{"compound": "ordered Mg0.5Zn0.5O", "space_group": "Pmn2_1", "method": "HSE06@PBE", "computed smallest direct gap [eV]": 3.530, "measured": "Mg0.5Zn0.5O (alloy, P63mc): band gap 4.5 eV (film)"}